1. rubidium iron molybdate [P3̄m1, no. 164]: PET-OMat, harmonic, on a structure that the potential relaxed and DFT didn't (remark: without LO-TO splitting) highest zone-center phonon 905 cm⁻¹
2. ytterbium(II) chloride [Pbca, no. 61]: revPBE volume 27.4 Å³ per atom; vs observed: volume 25.61 Å³/atom (diffraction)
3. olivine-type Mg₂GeSe₄: r²SCAN0 volume 23.7 Å³ per atom
4. C15 ZrCr₂: vdW-DF-cx isotropic shear modulus 54.7 GPa, isotropic Young's modulus 150 GPa, isotropic Poisson's ratio 0.370, elastic constant C11 261 GPa, elastic constant C12 158 GPa, elastic constant C13 158 GPa